[PBE] ordered Mg0.5Zn0.5O [Cm], chemically ordered, Cm: average volume per atom = 12.3 Å³/atom
[PBE] Be [P63/mmc], (0001) biaxial strain, ε = +1.6%: average volume per atom = 8.1 Å³/atom [measured: unstrained Be (P63/mmc): volume 8.11 Å³/atom (diffraction)]
[rVV10] 3R-MoS2: average volume per atom = 18.5 Å³/atom [measured: volume 17.61 Å³/atom (diffraction)]
[PET-MAD-S 1.6 (machine-learned potential)] ordered Nb0.5Ta0.5Si [P4/mmm]: average volume per atom = 16.7 Å³/atom
[PBE] ordered GaAs0.4Sb0.6 [R3m], ε_[0001] = -1.5%, uniaxial: average volume per atom = 27.3 Å³/atom
[PBE] MnRuCo2Pb2 [P-3m1], +0.75% uniaxial strain along [1-100]: average volume per atom = 16.0 Å³/atom
[LDA] P [Cmce], at 2 GPa: average volume per atom = 16.3 Å³/atom [measured: P (Cmce) at ambient pressure: volume 19.03 Å³/atom (293 K, diffraction)]
[r²SCAN] Al2Ta3C5 [C2/m]: average volume per atom = 10.6 Å³/atom
[SevenNet-l3i5 (machine-learned potential)] Sn2GePb5 [P3m1] (remark: doubtful: it relaxed to a cell whose proportions differ from the given one's by over 8%): average volume per atom = 39.9 Å³/atom
[PBE+D3(BJ)] TeSe5 [C2], (001) biaxial strain, ε = -1.2%: average volume per atom = 25.0 Å³/atom
[SevenNet-0 (machine-learned potential)] CrMoO6 [P4212]: average volume per atom = 14.8 Å³/atom
[vdW-DF-C09] SrSnTi2O6 [P4/mmm]: average volume per atom = 11.9 Å³/atom
[PET-OMat-S (machine-learned potential)] Sc2YAlN4 [C2/m]: average volume per atom = 11.7 Å³/atom
[PBEsol] c-HfO2: average volume per atom = 10.7 Å³/atom [measured: volume 11.15 Å³/atom (diffraction)]
[r2SCAN+rVV10] WMo2 [P-3m1], (0001) biaxial strain, ε = +3.6%: average volume per atom = 16.3 Å³/atom
[LDA] TiOCl [Pmmn], (001) biaxial strain, ε = -1.5%: average volume per atom = 14.9 Å³/atom [measured: unstrained TiOCl (Pmmn): volume 17.06 Å³/atom (diffraction)]
[PET-OMat-S (machine-learned potential)] Zr3SiO8 [P2/m]: average volume per atom = 11.8 Å³/atom
[PBE] Cr2MoO9 [P4/mmm]: average volume per atom = 12.6 Å³/atom
[LDA] zinc-blende GaAs [F-43m]: average volume per atom = 22.1 Å³/atom [measured: volume 22.59 Å³/atom (diffraction)]
[PET-OMat-S (machine-learned potential)] ZnSnN2 [P3m1]: average volume per atom = 14.1 Å³/atom
[PBE] Al3PAsSb [P3m1]: average volume per atom = 24.7 Å³/atom
[TPSS] rock-salt TiN [Fm-3m]: average volume per atom = 9.6 Å³/atom [measured: volume 9.51 Å³/atom (diffraction)]
[PBEsol] t-ZrO2, (001) biaxial strain, ε = +1.2%: average volume per atom = 11.3 Å³/atom [measured: unstrained ZrO2 (P42/nmc): volume 11.16 Å³/atom (diffraction)]
[GFN1-xTB (tight binding)] ordered WS1.25Se0.75 [Pm]: average volume per atom = 17.6 Å³/atom
[PET-OMAD-S (machine-learned potential)] BeGeCTe [I212121]: average volume per atom = 16.6 Å³/atom
[optB88-vdW] γ-InSe [R3m], ε_[0001] = +2%, uniaxial: average volume per atom = 31.3 Å³/atom
[PBEsol] SiO2 [Cmce], +1% uniaxial strain along [010]: average volume per atom = 17.5 Å³/atom [measured: unstrained SiO2 (P3221): volume 12.56 Å³/atom (diffraction)]
[PBEsol] Ga3AlAs4 [R3m], +1.5% uniaxial strain along [1-100]: average volume per atom = 22.9 Å³/atom
[MACE-MPA-0 (machine-learned potential)] Zr3Fe4Sb2 [P-62m], ε_[11-20] = +4.5%, uniaxial: average volume per atom = 18.1 Å³/atom
[PBEsol] Mg3S2Se [P3m1]: average volume per atom = 23.7 Å³/atom
[PBEsol] LaLuTa2O8 [P2]: average volume per atom = 12.7 Å³/atom
[GFN1-xTB (tight binding)] TiMo2NbS8 [P3m1], +1% biaxial strain in the (0001) plane: average volume per atom = 17.5 Å³/atom